At the HSEsol level, Sn5Ge7 (space group P2) shows a mean density of states in a window of roughly ±0.4 eV centred on EF of 0.041 states/eV per atom.
According to DFT-PBEsol, a (100)-oriented surface of VPd (space group Pnma) (d_slab = 13.8 Å) (remark: doubtful) has a work function of 4.64 eV.
According to vdW-DF-cx, Sc4AgCu (space group P4/mmm) (remark: doubtful: it includes the strain energy of another functional's geometry) has a ΔEf of -0.13 eV per atom.
According to hybrid DFT (HSE06), a (11-20)-oriented film of Ba2MgAu6Al (~10 Å thick, indexed on the ordered crystal's axes) has a calculated bandgap of 0.00 eV.
At the SevenNet-l3i5 (machine-learned potential) level, BaMgGe (space group P213) shows a volume per atom of 34.7 Å^3/atom. Experiment gives BaMgGe (P4/nmm) a volume of 28.42 Å³/atom (diffraction).
According to DFT-PBEsol, a Ge substitutional on P (next to 3 Al and 1 In) in InAl5N3P3 (space group P3m1) (on 1 of 12 sublattice sites) (remark: doubtful) has a ΔE_sub of 1.67 eV.
According to PET-OMat-S (machine-learned potential), Pb substituting for Sb in Zr6PtSb2 (space group P31m) (1 in 12) has a ΔE_sub of 1.22 eV.
At the DFT (LDA) level, the (110) surface of TiRuIrAl (space group F-43m) (10.7 Å film) shows a work function of 4.80 eV.
According to DFT (r2SCAN), a (10-10)-oriented surface of Nb2PtAl3 (space group P63/mmc) (d_slab = 4.5 Å) has a surface energy σ of 2.16 J/m2.
At the r2SCAN+rVV10 level, MnGa2S3Te (space group P1) shows a largest local spin magnetic moment μ_spin of 4.358 Bohr magnetons.
At the DFT (r2SCAN) level, Au4In4Sn3Bi (space group Pm) shows a mean density of states in a window of roughly ±0.4 eV centred on EF of 0.408 states/eV per atom, a Voigt–Reuss–Hill shear modulus of 11.18 GPa, an E_VRH of 31.46 GPa, an energy relative to the composition-weighted average of AuInBi and AuInSn in their R-3m forms of 2.397 meV/atom, a ν (Hill average) of 0.407 and a polycrystalline longitudinal elastic wave velocity vl of 2.672 km/s.
According to PET-OMAD-S (machine-learned potential), a neutral Ru antisite on the Al site (next to 4 Al, 2 Ru and 8 Ti) in Ti4TaRu3Al2 (space group P4mm) (40 atoms per supercell, pure elements as reference) has a ΔEf of -0.95 eV.
At the r2SCAN+SOC level, Li substituting for Mg in MgNi2In (space group P4/mmm) (1 in 8) shows a mean density of states in a window of roughly ±0.4 eV centred on EF of 0.505 states/eV per atom.
At the PET-OMat-S (machine-learned potential) level, Mg2Cd2AsSe2I (space group P1) shows a bulk elastic modulus of 35 GPa.
According to hybrid DFT (HSE06), neutral interstitial Se in Mg2Cd4S3Se3 (space group P3m1) (36-atom supercell) has a calculated largest energy gap near the Fermi level of 1.269 eV and a calculated HOMO-LUMO gap of 1.269 eV.
At the HLE17 level, a C substitutional on N (4-fold site) in Ca2VN3 (space group Cmc21) (on 1 of 18 sublattice sites) shows a net spin magnetic moment per cell of 1.001 Bohr magnetons and a largest local spin magnetic moment μ_spin of 0.396 Bohr magnetons.
According to hybrid DFT (HSE06), a (110)-oriented surface of half-Heusler LiZnAs (d_slab = 8.3 Å) has a calculated min. direct gap of 1.667 eV. In experiments on bulk LiZnAs (F-43m), the band gap is 1.51 eV.
According to hybrid DFT (HSE06), a Cd substitutional on Au (10-fold site) in Au2Cu2Sn (space group I4mm) (on 1 of 10 sublattice sites) (remark: doubtful: it includes the strain energy of another functional's geometry) has a ΔE_sub of 0.14 eV.
According to r2SCAN+SOC, Ni6Sn7Bi (space group Pm) has a mean density of states in a window of roughly ±0.4 eV centred on EF of 0.419 states/eV per atom.
According to HSE12s+SOC, a (100)-oriented surface of NbMoO4 (space group I-4m2) (d_slab = 4.0 Å) (remark: doubtful: it includes the strain energy of another functional's geometry) has a surface energy σ of 0.94 J/m2.
At the mBEEF level, Fe substituting for Al in MnAl2Si (space group P63/mmc) (1 in 16) (remark: doubtful: it includes the strain energy of another functional's geometry) shows a ΔE_sub of 0.00 eV.
At the DFT (LDA) level, a (010)-oriented surface of NaMoO3F (space group P21/m) (d_slab = 7.4 Å) shows a calculated min. direct gap of 3.201 eV.
According to DFT-PBEsol, Sr2NiCu (space group P63/mmc) has a lowest zone-center optical phonon frequency (negative if imaginary) of 15.54 cm-1.
At the r2SCAN+SOC level, the (100) surface of KTlS (space group P21/m) (22.2 Å film) shows a surface energy σ of 0.20 J/m2.